Calculations on Mo2As2P (space group Cm) with HSE06 yield a mean density of states in a window of roughly ±0.2 eV centred on EF of 0.215 states/eV per atom.
With BEEF-vdW, we obtain for Ti3Ni3PtBi4 (space group Cm) (remark: doubtful: it includes the strain energy of another functional's geometry) a formation energy per atom of -0.24 eV/atom.
As measured, HgO (Imm2) at ambient pressure has a volume of 16.13 Å³/atom (diffraction). With PBEsol, we obtain for NaCl-type mercuric oxide (at 16 GPa) a mean atomic volume of 13.0 A^3/atom.
With PBEsol, we obtain for Cs4Cu4Tl4BiSb3 (space group R3m) a calculated electronic band gap of 0.00 eV.